Calculated properties

## NPuTe (P4/nmm)
DFT (LDA) results
electronic DOS in a window of about ±0.2 eV centered on the Fermi energy: 1.871 states/eV per atom
electron spin polarization in an energy window around E_F: 79.45 %
maximum local spin moment: 3.323 μ_B

## ZrNb2Ti3Ge2Si (Amm2), +2.4% biaxial strain in the (010) plane, other dimensions held
DFT-r2SCAN results
electronic DOS in a window of about ±0.2 eV centered on the Fermi energy: 0.323 states/eV per atom
total energy per atom referenced to zero strain: 20.41 meV per atom
half-trace of the in-plane stress tensor (compression negative): 7.905 GPa

## Cu3Al (P63/mmc)
LAK results
electronic DOS in a window of about ±0.2 eV centered on the Fermi energy: 0.300 states/eV per atom

## AsGaP2Sb2 (Imm2)
WC results
electronic DOS in a window of about ±0.2 eV centered on the Fermi energy: 0.288 states/eV per atom

## Co2MnNi6 (C2/m)
DFT-PBEsol results
electronic DOS in a window of about ±0.2 eV centered on the Fermi energy: 1.243 states/eV per atom
electron spin polarization in an energy window around E_F: -45.89 %
maximum local spin moment: 2.892 μ_B

## Ni2In3 (P-3m1), +1.2% uniaxial strain along [0001]
DFT-HSE06 results
electronic DOS in a window of about ±0.2 eV centered on the Fermi energy: 0.258 states/eV per atom

## ordered CaMg0.5Hg0.5As2 (I-4m2), at the lattice parameters of Ba2MgHgAs4
AM05 results
electronic DOS in a window of about ±0.2 eV centered on the Fermi energy: 0.303 states/eV per atom

## NbW4Cr5 (P4/mmm)
DFT-HSE06 results
electronic DOS in a window of about ±0.2 eV centered on the Fermi energy: 0.476 states/eV per atom

## Cu3Sn (P63/mmc), shear strain of +1.5% between the [0001] and [11-20] directions
DFT-r2SCAN results
remark: doubtful
electronic DOS in a window of about ±0.2 eV centered on the Fermi energy: 0.279 states/eV per atom

## AgCu4Ir3 (Pmm2)
DFT (LDA) results
electronic DOS in a window of about ±0.2 eV centered on the Fermi energy: 0.897 states/eV per atom

## cubic Laves phase HfMo2
HISS results
electronic DOS in a window of about ±0.2 eV centered on the Fermi energy: 0.344 states/eV per atom

## B4Cr3 (Immm), ε_[001] = -1.6%, uniaxial
DFT-PBEsol results
electronic DOS in a window of about ±0.2 eV centered on the Fermi energy: 0.659 states/eV per atom
total energy per atom referenced to zero strain: 3.721 meV per atom
applied uniaxial stress (σ > 0 for tension): -9.451 GPa

## ordered Mg0.5Zn0.5LaAl (Immm)
r2SCAN+SOC results
electronic DOS in a window of about ±0.2 eV centered on the Fermi energy: 0.877 states/eV per atom

## B2Co3Hf (P6/mmm)
DFT (LDA) results
electronic DOS in a window of about ±0.2 eV centered on the Fermi energy: 0.495 states/eV per atom

## Cr8Ta (I4/mmm)
DFT-r2SCAN results
electronic DOS in a window of about ±0.2 eV centered on the Fermi energy: 0.565 states/eV per atom

## ordered Sr0.5Ca0.5PdAl2Si (C2), under biaxial strain of +2.4% in the (100) plane, other dimensions fixed
DFT-r2SCAN results
electronic DOS in a window of about ±0.2 eV centered on the Fermi energy: 0.273 states/eV per atom
total energy per atom referenced to zero strain: 13.35 meV per atom
half-trace of the in-plane stress tensor (compression negative): 4.364 GPa

## AlCu3Pt4 (I4/mmm), under biaxial strain of +2% in the (001) plane
DFT-HSE06 results
electronic DOS in a window of about ±0.2 eV centered on the Fermi energy: 0.248 states/eV per atom

## TiRh (P4/mmm)
DFT (LDA) results
remark: doubtful: the average over energy may be far from the value at the Fermi level itself, and can even change the other way
electronic DOS in a window of about ±0.2 eV centered on the Fermi energy: 1.226 states/eV per atom

## AlMg2Pd (P4/mmm), ε_[100] = -1.2%, uniaxial
DFT-r2SCAN results
electronic DOS in a window of about ±0.2 eV centered on the Fermi energy: 0.323 states/eV per atom
mean Fermi velocity ⟨v_F⟩: 9.486 10⁵ m/s
total energy per atom referenced to zero strain: 0.392 meV per atom
applied uniaxial stress (σ > 0 for tension): -0.395 GPa

## CoRuCuAl2 (P4mm), +5.4% shear strain between [001] and [100]
DFT (LDA) results
electronic DOS in a window of about ±0.2 eV centered on the Fermi energy: 0.707 states/eV per atom

## hexagonal molybdenum phosphide, shear strain of +1.2% between the [11-20] and [0001] directions
DFT-HSE06 results
electronic DOS in a window of about ±0.2 eV centered on the Fermi energy: 0.289 states/eV per atom
mean Fermi velocity ⟨v_F⟩: 7.852 10⁵ m/s
total energy per atom referenced to zero strain: 1.221 meV per atom
shear stress τ: 2.314 GPa

## ordered Hf0.25Zr0.75N (C2/m)
DFT-r2SCAN results
electronic DOS in a window of about ±0.2 eV centered on the Fermi energy: 0.307 states/eV per atom

## InPtTi6 (Pm-3), at 3 GPa
optB88-vdW results
electronic DOS in a window of about ±0.2 eV centered on the Fermi energy: 1.244 states/eV per atom

## YIrGe2 (Cmcm), at 6 GPa
DFT-HSE06 results
electronic DOS in a window of about ±0.2 eV centered on the Fermi energy: 0.336 states/eV per atom

## AgCu2In2Ni (P3m1)
DFT-PBEsol results
electronic DOS in a window of about ±0.2 eV centered on the Fermi energy: 0.301 states/eV per atom
Hill shear modulus: 39.48 GPa
E_Hill: 107.0 GPa
elastic stiffness coefficient c11: 201.8 GPa
elastic stiffness coefficient c12: 109.2 GPa
elastic stiffness coefficient c13: 66.32 GPa

## Mo2V2FeCoGa2 (P-4m2), on the lattice of Mo2Mn2FeCoGa2
BEEF-vdW results
electronic DOS in a window of about ±0.2 eV centered on the Fermi energy: 0.900 states/eV per atom
electron spin polarization in an energy window around E_F: -50.19 %
maximum local spin moment: 1.224 μ_B

## Cu4NbRh (F-43m)
DFT-r2SCAN results
electronic DOS in a window of about ±0.2 eV centered on the Fermi energy: 0.281 states/eV per atom

## Y4PtTe3 (Cmmm)
DFT-PBEsol results
electronic DOS in a window of about ±0.2 eV centered on the Fermi energy: 0.590 states/eV per atom

## FO2Pd (C2221)
r2SCAN+SOC results
electronic DOS in a window of about ±0.2 eV centered on the Fermi energy: 0.461 states/eV per atom

## Al2GaNi3Zr3 (Amm2), at the lattice parameters of Zr3Pt3Al2Ga
WC results
electronic DOS in a window of about ±0.2 eV centered on the Fermi energy: 0.532 states/eV per atom

## AlFe3Ti2 (P4/mmm), ε_[001] = +2%, uniaxial
DFT-HSE06 results
electronic DOS in a window of about ±0.2 eV centered on the Fermi energy: 0.344 states/eV per atom

## NiPt (Amm2), ε_[001] = -0.5%, uniaxial
DFT-r2SCAN results
electronic DOS in a window of about ±0.2 eV centered on the Fermi energy: 1.108 states/eV per atom
electron spin polarization in an energy window around E_F: -72.80 %
maximum local spin moment: 0.967 μ_B
total energy per atom referenced to zero strain: 0.255 meV per atom
applied uniaxial stress (σ > 0 for tension): -0.750 GPa
experimental value: unstrained Ni0.5Pt0.5 (alloy, Fm-3m): ordered moment 0.28 μB (for Ni, magnetic diffuse neutron scattering)